Calculated properties

TiNiSi [P63mc] / HSE06 / theoretical band-gap energy: 0.00 eV
SrZnOTe [P63mc], +1.5% biaxial strain in the (10-10) plane, other dimensions held / LDA / theoretical band-gap energy: 1.55 eV
rhombohedral aluminum carbide, -2% biaxial strain in the (10-10) plane / DD-r2SCANH / theoretical band-gap energy: 2.19 eV [expt.: unstrained Al4C3 (R-3m): band gap 2.3 eV (single crystal, optical absorption)]
CaLa<sub>2</sub>InN [P4/mmm, #123] / r²SCAN (remark: doubtful) / phonon contribution to the basal-plane electrical resistivity at room temperature: 91.22 μΩ-cm / phonon contribution to the c-axis resistivity at room temperature: 84.71 μΩ-cm / electron-phonon mass enhancement parameter λ: 0.230 / mean free path of electrons at room temperature: 7.683 nm
Cu2CdSiS2Te2 [C2], +2% uniaxial strain along [001], other dimensions held / PET-OMat-S (machine-learned potential) / min. optical phonon freq. at Γ (imag. as negative): 50.03 1/cm
TiWSi [Pnma, #62] / r²SCAN (remark: without LO-TO splitting) / highest-frequency Γ mode without LO–TO splitting: 460 1/cm
Ta<sub>6</sub>CN<sub>2</sub> [P-31m, #162] / HSE06 (remark: without LO-TO splitting) / highest-frequency Γ mode without LO–TO splitting: 715 1/cm
NaAu<sub>2</sub>Cl<sub>3</sub> [I4/mmm, #139] / MS0 (remark: doubtful: it relaxed to a cell whose proportions differ from the given one's by over 8%) / effective mass of electrons: 0.47 m_0
ordered Ti<sub>0.5</sub>Zr<sub>0.5</sub>Zn [Fm-3m, #225], on the lattice of HfZrZn2 / revTPSS (remark: doubtful) / mean carrier speed at the Fermi energy: 2.536 10⁵ m/s
Rb<sub>2</sub>ZnSiTe<sub>4</sub> [I-42m, #121] / PBEsol / θ<sub>D</sub> from elastic constants: 152.3 K
ordered Ga<sub>0.75</sub>Al<sub>0.25</sub>N [P-43m, #215], -0.8% uniaxial strain along [001] / DD-RSH-CAM / theoretical E<sub>g</sub> (direct): 4.084 eV [expt.: Ga0.75Al0.25N (alloy, P63mc): band gap 3.95 eV (film, 106 nm, 300 K, spectroscopic ellipsometry)]
KS<sub>8</sub> [I4/mmm, #139] / HISS / theoretical band-gap energy: 0.00 eV